compound & space group & system & functional & remark & result & experiment \\
\hline
tetragonal KRbH2 & P4/mmm & - & GGA-PBEsol & - & lowest Γ-point phonon frequency excluding acoustic modes (imaginary reported as negative) 42.45 cm⁻¹; orientationally averaged electronic relative permittivity ε_r,∞ 3.353; orientationally averaged refractive index in the long-wavelength limit 1.831; optical birefringence (extraordinary minus ordinary) -0.003 & - \\
monoclinic Si2GeO6 & C2 & +1.5% strain along [100], no Poisson relaxation & PET-OMAD-S (machine-learned potential) & - & E(ε) − E(0) 0.612 meV per atom; uniaxial stress (tension positive) 0.995 GPa & - \\
AuCu5Sn4Bi2 & Cm & - & PET-OMAD-S (machine-learned potential) & - & ΔE_f -0.03 eV/atom & - \\
hexagonal CrBN2 & P-6m2 & - & WC & - & net magnetic moment μ 0.28 μB/atom & - \\
ZrI2 & - & sheet & r²SCAN & - & ΔE_f -1.19 eV/atom & - \\
orthorhombic RuMnSe4 & Cmmm & - & GGA-PBE & - & V/N 20.7 Å^3/atom & - \\
Si2GeSn & P-4m2 & -1.6% uniaxial strain along [110] & LAK & - & calculated E_g (direct) 0.776 eV & - \\
monoclinic NbTiWSi6 & P2 & - & LDA & - & density of states within about 0.2 eV of the Fermi energy 0.352 states/eV per atom & - \\
delafossite CuAlO2 & R-3m & -1.2% biaxial strain in the (0001) plane & GGA-PBEsol & - & calculated VBM–CBM gap 1.77 eV & - \\
trigonal Ce2YScO6 & P3m1 & - & GGA-PBEsol & - & V/N 13.5 Å^3/atom & - \\
Ba3HfTi2O9 & P4mm & -3% uniaxial strain along [001], other dimensions held & r²SCAN+rVV10 & - & hole effective mass m_h* harmonically averaged over directions 1.255 m₀; E(ε) − E(0) 14.05 meV per atom; uniaxial stress (tension positive) -11.92 GPa & - \\
tetragonal TaNb3Co8 & P-4m2 & - & LDA & - & density of states within about 0.4 eV of the Fermi energy 1.441 states/eV per atom & - \\
galena (PbS) & - & +2.4% uniaxial deformation along [001] & GGA-PBE & - & hole effective mass m_h* harmonically averaged over directions 0.119 m₀ & unstrained PbS (Fm-3m): hole mass 0.1 m_e (approximate) \\
trigonal Ga2SeS & P3m1 & - & HSE06@PBE & - & calculated VBM–CBM gap 1.89 eV & - \\
hexagonal CoSb6Te2 & P-62m & external pressure of 2 GPa & LDA & - & cell length a 8.160 angstrom; lattice parameter c 3.785 angstrom; density ρ 7.948 g/cm^3; average nearest-neighbour interatomic distance 2.850 angstrom; minimum distance from Te to its nearest neighbors 3.236 angstrom; maximum first-shell Te–neighbour separation r_max 3.261 angstrom & - \\
trigonal GaAlNAs & P3m1 & biaxially strained by -1% in the (0001) plane & r²SCAN & - & cell length a 3.547 angstrom; lattice parameter c 5.977 angstrom; density ρ 4.734 g/cm^3; average nearest-neighbour interatomic distance 2.052 angstrom; minimum distance from N to its nearest neighbors 1.876 angstrom; maximum first-shell N–neighbour separation r_max 1.876 angstrom & - \\
hexagonal WMoS4 & P-6m2 & -2% uniaxial deformation along [11-20] & PBE+D3(BJ) & - & V/N 17.1 Å^3/atom & - \\
rock-salt CrN & - & - & GGA-PBEsol & not the ground state & density of states within about 0.2 eV of the Fermi energy 1.171 states/eV per atom; average Fermi velocity 2.484 10⁵ m/s; spin polarization ratio near the Fermi energy 57.63 %; maximum local spin moment 1.632 μB & ordered moment 2.4 μB (for Cr, in the orthorhombic phase below the Néel point, by neutron diffraction) \\
tetragonal Sr2HfTiO6 & I4/m & - & GGA-PBEsol & - & density ρ 6.551 g/cm^3; average nearest-neighbour interatomic distance 2.098 angstrom; cell length a 5.601 angstrom; lattice parameter c 8.042 angstrom; Ti-site bond length averaged over the 6 nearest neighbours 1.961 angstrom & - \\
rhombohedral CdZnS2 & R3m & - & GGA-PBEsol & - & lowest Γ-point phonon frequency excluding acoustic modes (imaginary reported as negative) 55.25 cm⁻¹ & - \\
SnZnSeTe & Pm & - & rVV10 & - & V/N 30.1 Å^3/atom & - \\
orthorhombic Mg2Cd3ZnTe6 & C222 & +1% uniaxial deformation along [100] & PET-OMAD-S (machine-learned potential) & - & V/N 32.9 Å^3/atom & - \\
rhombohedral Ba2STe & R-3m & biaxially strained by +0.75% in the (0001) plane & PBEsol+D3 & - & V/N 36.2 Å^3/atom & - \\
B1 YAs & - & - & GGA-PBEsol & - & V/N 23.8 Å^3/atom & volume 24.21 Å³/atom (diffraction) \\
trigonal CdMgSSe & P3m1 & external pressure of 4 GPa & HSE06@PBE & - & calculated E_g (direct) 2.429 eV & - \\
orthorhombic LiYZr2O6 & Amm2 & - & GGA-PBE & - & ΔE_f -3.08 eV/atom & - \\
rhombohedral Sc5In2N7 & R-3m & biaxially strained by +1.5% in the (0001) plane & GGA-PBE & - & strain along the (0001) plane normal -0.715 % & - \\
wurtzite BN & - & - & GGA-PBEsol & without LO-TO splitting & ω_max(Γ) 1117 cm⁻¹ & BN (hexagonal, AA' stacking, P63/mmc): highest zone-centre phonon 1366 cm⁻¹ (Raman spectroscopy) \\
alpha-HGaO2 & Pnma & - & r²SCAN & - & CBM effective mass 0.31 m₀ & - \\
LiLu4AlS8 & F-43m & - & PBE+rVV10L & - & V/N 22.5 Å^3/atom & - \\
cubic Ge2Ta2O7 & Fd-3m & - & GGA-PBE & - & ΔE_f -2.12 eV/atom & - \\
BaSr2Ti3O9 & P-3m1 & - & GGA-PBEsol & - & CBM effective mass 0.55 m₀ & - \\